DFT results

- 6H-SiC (P63mc), neutral C-on-Si antisite (site 1 of 3), 48-atom cell: DFT-PBEsol calculated widest gap near the Fermi level 1.394 eV, calculated gap between filled and empty levels 1.394 eV; vs observed: undoped SiC (6H, P63mc): band gap 2.86 eV (298 K, indirect)
- ordered Hf0.5Zr0.5Se2 (P-3m1): PBE0 calculated widest gap near the Fermi level 1.453 eV, calculated gap between filled and empty levels 1.453 eV
- Ga3YN4 (P-43m): RPBE calculated widest gap near the Fermi level 1.474 eV, calculated gap between filled and empty levels 1.474 eV
- α-magnesium dichloride (R-3m), neutral O interstitial, 36-atom simulation cell, +2% equibiaxial strain parallel to (0001): PBE+D3(BJ) calculated widest gap near the Fermi level 3.693 eV, calculated gap between filled and empty levels 3.693 eV; vs observed: undoped MgCl2 (R-3m): band gap 9.2 eV
- WSTe (P-6m2), neutral antisite W on the Te sublattice (site 2 of 2), simulation box of 36 atoms: r2SCAN+rVV10 calculated widest gap near the Fermi level 0.208 eV, calculated gap between filled and empty levels 0.000 eV
- Sc2InAlO6 (R3), Cd replacing Al, substitution level 1/4: DFT-HSE06 calculated widest gap near the Fermi level 4.417 eV, calculated gap between filled and empty levels 0.000 eV, net spin moment of the cell 1 μB, largest spin moment on one atom 0.142 μB
- Mo4S3Te5 (Cm), As substituting for S (site 3 of 3), 16.7% As: r2SCAN+rVV10 calculated widest gap near the Fermi level 0.372 eV, calculated gap between filled and empty levels 0.000 eV
- WMoO6 (P4cc): PBE0 calculated widest gap near the Fermi level 2.721 eV, calculated gap between filled and empty levels 2.721 eV
- zinc-blende cadmium(II) selenide, Cu replacing Cd, substitution level 1/16: DFT-HSE06 calculated widest gap near the Fermi level 0.809 eV, largest spin moment on one atom 0.348 μB; vs observed: undoped CdSe (zincblende, F-43m): band gap 1.7 eV (300 K)
- Cd5ZnSe3Te3 (Cm), neutral missing Cd atom (site 1 of 5), simulation box of 36 atoms: DFT-r2SCAN calculated widest gap near the Fermi level 1.078 eV, calculated gap between filled and empty levels 0.000 eV
- TaVO5 (Pnma), neutral missing O atom (site 1 of 4), simulation box of 28 atoms: DFT-r2SCAN calculated widest gap near the Fermi level 1.534 eV, calculated gap between filled and empty levels 0.000 eV
- ordered In0.5Al0.5N (P3m1), Se replacing N (site 4 of 6), substitution level 1/18: DFT-PBE calculated widest gap near the Fermi level 0.386 eV, calculated gap between filled and empty levels 0.000 eV; vs observed: In0.5Al0.5N (alloy, wurtzite, P63mc): optical gap 2.56 eV (film, sputtered on sapphire, degenerate n-type 10^20-10^21 cm-3, Burstein-Moss shifted)
- CdBiO2Br (P21/m), neutral missing Cd atom, simulation box of 30 atoms: DFT-HSE06 calculated widest gap near the Fermi level 2.852 eV, calculated gap between filled and empty levels 0.836 eV; vs observed: CdBiO2Br (alloy, I4/mmm): band gap 2.76 eV (nanostructure, diffuse reflectance)
- AlB5N6 (R3), C replacing N (site 2 of 4), substitution level 1/24: PBE0@PBE calculated widest gap near the Fermi level 4.511 eV, calculated gap between filled and empty levels 2.125 eV, net spin moment of the cell 1 μB, largest spin moment on one atom 0.191 μB
- Mn2TiSnO6 (R3), Sc replacing Ti, substitution level 1/4: DFT-r2SCAN calculated widest gap near the Fermi level 1.238 eV, calculated gap between filled and empty levels 0.000 eV
- Ga2Al3P4As (Cm): DFT-PBEsol calculated widest gap near the Fermi level 1.083 eV, calculated gap between filled and empty levels 1.083 eV
- Sc4Se3Te3, neutral Se-on-Te antisite (3-fold site) in a sheet, 20-atom cell: DFT-HSE06 calculated widest gap near the Fermi level 1.619 eV, calculated gap between filled and empty levels 1.619 eV
- B3AlP4 (P-4m2): mBJ calculated widest gap near the Fermi level 1.186 eV, calculated gap between filled and empty levels 1.186 eV
- ordered Zr0.75Ti0.25O2 (I-42m), neutral native O interstitial, simulation box of 24 atoms: HSEsol calculated widest gap near the Fermi level 4.689 eV, calculated gap between filled and empty levels 4.689 eV
- In2Ga3AlP6 (P1), neutral missing In atom (site 2 of 2), simulation box of 24 atoms: revTPSS calculated widest gap near the Fermi level 0.995 eV, calculated gap between filled and empty levels 0.000 eV
- cubic perovskite rubidium calcium trifluoride, K replacing Rb, substitution level 1/7: DFT-PBEsol calculated widest gap near the Fermi level 6.445 eV, calculated gap between filled and empty levels 6.445 eV; vs observed: undoped RbCaF3 (Pm-3m): band gap 10.9 eV
- SrAgAs (P63/mmc), neutral antisite As on the Ag sublattice, simulation box of 24 atoms: DFT-r2SCAN calculated widest gap near the Fermi level 0.257 eV, calculated gap between filled and empty levels 0.257 eV
- AlInGaPSb2 (P21): rSCAN calculated widest gap near the Fermi level 0.522 eV, calculated gap between filled and empty levels 0.522 eV
- ordered In0.25Ga0.75N (P63mc), Al replacing Ga, substitution level 1/12: HSE06@PBE calculated widest gap near the Fermi level 2.458 eV, calculated gap between filled and empty levels 2.458 eV; vs observed: In0.25Ga0.75N (alloy, P63mc): band gap 2.55 eV (film, 105 nm, 295 K, optical transmission)
- ordered Si0.875Ge0.125 (P-43m), neutral antisite Ge on the Si sublattice (next to 1 Ge and 3 Si), simulation box of 32 atoms: DFT-HSE06 calculated widest gap near the Fermi level 0.989 eV, calculated gap between filled and empty levels 0.989 eV
- BN (boron nitride), O replacing N in a sheet, substitution level 1/16: DFT-PBEsol calculated widest gap near the Fermi level 4.455 eV, calculated gap between filled and empty levels 0.000 eV
- ordered Mg0.8Zn0.2O (R-3m): mBJ calculated widest gap near the Fermi level 5.312 eV, calculated gap between filled and empty levels 5.312 eV
- LiCuAl10O16 (P2/m): PBE0 (remark: doubtful) calculated widest gap near the Fermi level 3.394 eV
- zinc-blende GaP (F-43m), neutral Ga vacancy, 32-atom cell: PBE+D3(BJ) (remark: doubtful: the moment doesn't fit the electron count, so bands are partly filled on this k-mesh) calculated widest gap near the Fermi level 1.300 eV, calculated gap between filled and empty levels 0.000 eV; vs observed: undoped GaP (zincblende, F-43m): band gap 2.25 eV (300 K)
- Li2HfMoO6 (R3): HSE06@PBE calculated widest gap near the Fermi level 4.320 eV, calculated gap between filled and empty levels 4.320 eV
- ordered Mg0.25Zn0.75O (I-42m), at a (001) biaxial strain of +2.4%: HSE06@PBE calculated widest gap near the Fermi level 2.998 eV, calculated gap between filled and empty levels 2.998 eV; vs observed: Mg0.25Zn0.75O (alloy, wurtzite, P63mc): band gap 3.8 eV (film, 300 K, optical absorption)
- Zr2GeSiO8 (P-4m2), neutral missing O atom (next to 1 Ge and 1 Zr), simulation box of 24 atoms: DFT-PBEsol calculated widest gap near the Fermi level 3.780 eV, calculated gap between filled and empty levels 3.780 eV